Simulation summary

Formula; Symmetry; Case; Theory; Remark; Result; experiment
B1 aluminum arsenide; -; -; DFT (PBE); -; "density of states within about 0.2 eV of the Fermi level 0.420 states/eV per atom; mean Fermi velocity 7.424 10⁵ m/s"; -
ordered Ta1.5Nb0.5O5; Amm2, #38; +1.6% (001) biaxial strain; DFT (PBEsol); -; "lattice constant a 7.255 Å; lattice constant b 7.264 Å; lattice constant c 9.376 Å; density 5.348 g/cm³; mean distance to the nearest neighbour 1.876 Å; shortest distance from Ta to its first shell of neighbours 1.875 Å"; -
CdZn2Se3; P3m1; +1% uniaxial strain along [11-20]; DFT (PBE); without LO-TO splitting; highest zone-center phonon 225 cm⁻¹; -
Ga2AsBi; P-4m2, #115; -; rSCAN; -; density of states within about 0.2 eV of the Fermi level 0.384 states/eV per atom; -
scrutinyite (lead dioxide); -; -; DFT (r2SCAN); -; volume 13.8 Å³ per atom; volume 13.49 Å³/atom (diffraction)
CuAu-ordered Al0.5In0.5As; -; [110] axis strained uniaxially by -0.8%; GLLB-SC; -; theoretical smallest direct gap 1.482 eV; -
Ir2PtPdSi4; Pm, #6; -; DFT (r2SCAN); -; density of states within about 0.2 eV of the Fermi level 0.154 states/eV per atom; -
SnPtS4; C2/m, #12; -; optB88-vdW; without LO-TO splitting; highest zone-center phonon 318 cm⁻¹; -